{"formula": "HfZr2PdNi3P4", "sg": "Pm", "xc": "LDA", "remark": "doubtful: it includes the strain energy of another functional's geometry", "E_f [eV per atom]": -1.07}
{"formula": "Ta3Sn", "sg": "Pm-3n", "case": "at 8 GPa", "xc": "MACE-MPA-0 (machine-learned potential)", "volume per atom [A^3/atom]": 17.9, "experimental value": "Ta3Sn (Pm-3n) at ambient pressure: volume = 18.36 Å³/atom (diffraction)"}
{"formula": "La2PbI2", "sg": "R-3m, no. 166", "case": "under biaxial strain of +1% in the (001) plane, other dimensions fixed", "xc": "r2SCAN+D3(BJ)", "effective mass of electrons [m_0]": 0.45}
{"formula": "Co2NiPt2", "sg": "R3m, no. 160", "xc": "HSE06", "theoretical band gap Eg [eV]": 0.00}
{"formula": "CdZr3N", "sg": "Cmcm, no. 63", "xc": "TM", "density of states N(E) averaged over approximately EF ± 0.2 eV [states/eV per atom]": 0.598}
{"formula": "W2Ta3C5", "sg": "R-3m, no. 166", "xc": "PBEsol", "density of states N(E) averaged over approximately EF ± 0.2 eV [states/eV per atom]": 0.384}
{"formula": "C2H12F6N6Ti", "sg": "C2/m, no. 12", "case": "under 8 GPa pressure", "xc": "rVV10", "remark": "without LO-TO splitting", "highest-frequency Γ mode without LO–TO splitting [cm^-1]": 3572}
{"formula": "Ga3In4As4Sb3", "sg": "R3m, no. 160", "case": "(0001) plane strained biaxially by -1%", "xc": "SOGGA11", "strain energy per atom [meV/atom]": 2.107, "mean biaxial stress (tension positive) [GPa]": -1.060}
{"formula": "Pd2Pt2Al", "sg": "I4/mmm, no. 139", "case": "+3% uniaxial strain parallel to [100]", "xc": "r2SCAN", "density of states N(E) averaged over approximately EF ± 0.2 eV [states/eV per atom]": 0.942, "uniaxial stress (tension positive) [GPa]": 2.936}
{"formula": "TaInF3", "sg": "Pm-3m", "xc": "r2SCAN", "remark": "doubtful: a missing or small moment may come from starting with too little spin, or none", "mass density [g/cc]": 7.495, "mean nearest-neighbour (NN) spacing [Å]": 2.315, "lattice parameter along the a axis [Å]": 4.276, "Ta-site bond length averaged over the 6 nearest neighbours [Å]": 2.138}
{"formula": "BaEu4Y4", "sg": "I4/mmm, no. 139", "xc": "PET-OMat-S (machine-learned potential)", "lowest optical-branch frequency at the BZ center (negative for an imaginary mode) [cm^-1]": 56.37}
{"formula": "C3Se8", "sg": "P-1", "case": "at 0.5 GPa", "xc": "r2SCAN+D3(BJ)", "distance from C to its farthest first-shell neighbor [Å]": 1.864, "volumetric change [%]": -3.196}
{"formula": "BaCu2P2", "sg": "P4/nmm, no. 129", "case": "(001) plane strained biaxially by +1.5%", "xc": "MS-B86bl", "density of states N(E) averaged over approximately EF ± 0.2 eV [states/eV per atom]": 0.396}
{"formula": "Zn4AlGaO7", "sg": "P63/mmc, no. 194", "case": "(0001) plane strained biaxially by -3%", "xc": "GLLB-SC", "theoretical band gap Eg [eV]": 2.89}
{"formula": "W2Ir4CuNi", "sg": "P4/nmm", "xc": "MACE-MPA-0 (machine-learned potential)", "remark": "without LO-TO splitting", "highest-frequency Γ mode without LO–TO splitting [cm^-1]": 211}
{"formula": "V6TeSe", "sg": "P3, no. 143", "xc": "vdW-DF3-opt2", "theoretical band gap Eg [eV]": 0.00}